Computed values

[DFT (PBE)] Ni: elastic constant C12 = 157.3 GPa, elastic constant C44 = 126.8 GPa, largest spin moment on one atom = 0.601 μB, Poisson's ratio (Hill average) = 0.296, longitudinal speed of sound in a polycrystal = 5.974 km/s, transverse speed of sound in a polycrystal = 3.218 km/s [experiment: C12 = 147.3 GPa (single crystal, 293 K, adiabatic), C44 = 118.5 GPa (single crystal, magnetically saturated), ordered moment = 0.62 μB (for Ni, neutron scattering), Poisson's ratio = 0.306 (isotropic, unmagnetised), longitudinal speed of sound = 5630 m/s (from measured elastic properties), transverse speed of sound = 3078 m/s (293 K, unmagnetised, hard)]